DFT results

Al2Mo (Cmmm) by HSE12s → ΘD (elastic) 545.6 K
GaBNAs (P-6m2), -0.5% (0001) biaxial strain by r²SCAN+D3(BJ) → mean atomic volume 15.9 Å³/atom
In5Ag (P4/mmm) by r2SCAN meta-GGA → ρ 7.761 g/cm^3, avg. NN distance rNN 3.141 Å, cell parameter a 3.268 Å, c lattice constant 13.66 Å, average of the 12 shortest interatomic distances from the In site 3.286 Å
Sn2CGe (P63mc) by HSE06 hybrid DFT → density of electronic states g(E) within roughly 0.2 eV on either side of the Fermi level 0.122 states/eV per atom
W3TaCN3 (P3m1) by r2SCAN meta-GGA → computed bandgap 0.00 eV
Pt3SeS3Te2 (P3m1), +2.4% biaxial strain in the (0001) plane by HSE06+D3(BJ) → density of electronic states g(E) within roughly 0.2 eV on either side of the Fermi level 0.266 states/eV per atom, energy difference ΔE with respect to the unstrained lattice 14.85 meV atom⁻¹, ⟨σ∥⟩ (tension positive) 5.252 GPa
Ca2SiGe3O10 (P-1) by r²SCAN+rVV10 → mean atomic volume 10.8 Å³/atom
HfZrSiGeO8 (I-4m2) by DFT (PBEsol) → C44 93.32 GPa, maximum zone-centre vibrational frequency of the computational cell 962.0 cm-1, energy relative to the composition-weighted average of HfZrGe2O8 and HfZrSi2O8 in their I-4m2 forms 6.036 meV atom⁻¹, Poisson's ratio (Hill) 0.308, longitudinal wave velocity of the polycrystalline aggregate 7.474 km/s, transverse elastic wave velocity in the polycrystal 3.933 km/s
Al5NiCo (Cm) by EAM (force field) → Hill shear modulus 36.79 GPa, Young's modulus E in the Hill approximation 96.78 GPa, Poisson's ratio (Hill) 0.316, longitudinal wave velocity of the polycrystalline aggregate 5.854 km/s, transverse elastic wave velocity in the polycrystal 3.040 km/s, ΘD (elastic) 410.3 K
fcc Ca (Fm-3m) by OFR2 → mean atomic volume 41.3 Å³/atom [expt.: volume 43.63 Å³/atom (299 K, diffraction)]
AlGa4ScSb6 (P3m1) by r²SCAN+D3(BJ)+SOC → hole conductivity effective mass (directional harmonic mean) 0.141 m_e
Al2AgNaS4 (I-4) by CHGNet 0.3.0 (machine-learned potential) (remark: without LO-TO splitting) → maximum zone-center phonon frequency (no LO-TO splitting) 359 cm-1
GaNi4Ta (F-43m) by BEEF-vdW → enthalpy of formation -0.22 eV per atom
AgK4RbSb2 (R-3m) by PBEsol+D4+SOC → mean atomic volume 36.0 Å³/atom
L12 MnNi3 (Pm-3m), -1% uniaxial strain along [001] by r2SCAN meta-GGA → ρ 8.613 g/cm^3, avg. NN distance rNN 2.501 Å, shortest center-to-vertex distance in the Ni coordination polyhedron 2.501 Å, distance from Ni to its farthest first-shell neighbor 2.518 Å, strain averaged over the two transverse directions 0.366 %
HfBaAs2O8 (C2/m) by r²SCAN+D3(BJ) (remark: doubtful: it includes the strain energy of another functional's geometry) → enthalpy of formation -2.44 eV per atom
Al3GaO4 (P1), +2.4% uniaxial strain along [001], other dimensions held by evGW@r²SCAN → computed lowest direct bandgap 5.021 eV
Zn2NiRh (P4/mmm) by DFT (PBEsol) → density of electronic states g(E) within roughly 0.2 eV on either side of the Fermi level 0.349 states/eV per atom, mean carrier speed at the Fermi energy 5.061 10⁵ m/s, Hill shear modulus 78.32 GPa, Young's modulus E in the Hill approximation 206.2 GPa, C11 313.1 GPa, C12 82.77 GPa
Be4SeTe3 (P-4m2) by r2SCAN meta-GGA → enthalpy of formation -0.56 eV per atom
Pt3SeS5 (P3m1) by rVV10 → C44 26.98 GPa, Poisson's ratio (Hill) 0.231
TaWSi2C4 (P3m1) by r2SCAN meta-GGA → ρ 8.232 g/cm^3, avg. NN distance rNN 1.952 Å, cell parameter a 3.143 Å, c lattice constant 11.06 Å, average of the 4 shortest interatomic distances from the Ta site 2.068 Å
Sb2GaP3 (R3) by SCAN → density of electronic states g(E) within roughly 0.4 eV on either side of the Fermi level 0.328 states/eV per atom
MgRbCsSe2 (I-4m2) by r²SCAN+rVV10 → median optical transition energy E_med 5.150 eV
ordered Cs0.5Rb1.5Se (P-4m2) by DFT-LDA → hole conductivity effective mass (directional harmonic mean) 1.776 m_e
BaCa3S4 (P4/mmm) by SevenNet-l3i5+D3(BJ) (machine-learned potential) → lowest Γ-point phonon frequency excluding acoustic modes (imaginary reported as negative) 54.62 cm-1
Y2LaNC2 (P-3m1), -2% (0001) biaxial strain by HSE06 hybrid DFT (remark: without LO-TO splitting) → maximum zone-center phonon frequency (no LO-TO splitting) 490 cm-1
BiY2SbO8 (Cmmm) by mBJ → hole conductivity effective mass (directional harmonic mean) 2.850 m_e
Al3PAs2 (I-4m2) by r2SCAN meta-GGA → mean atomic volume 22.0 Å³/atom
Hg2ZnSeTe2 (Imm2), -3.6% uniaxial strain along [100] by Stillinger-Weber (force field) → mean atomic volume 29.5 Å³/atom
Mn4Ni3Co (Im-3m) by DFT (PBEsol) → enthalpy of formation 0.05 eV per atom
Pb4SeTe3 (P4/mmm), -3% biaxial strain in the (110) plane by HSE06 hybrid DFT → cell parameter a 4.494 Å, c lattice constant 12.50 Å, ρ 8.498 g/cm^3, avg. NN distance rNN 3.085 Å, shortest center-to-vertex distance in the Pb coordination polyhedron 3.026 Å, distance from Pb to its farthest first-shell neighbor 3.232 Å
CoSc3 (P63/mmc) by PET-OMat-S (machine-learned potential) (remark: without LO-TO splitting) → maximum zone-center phonon frequency (no LO-TO splitting) 256 cm-1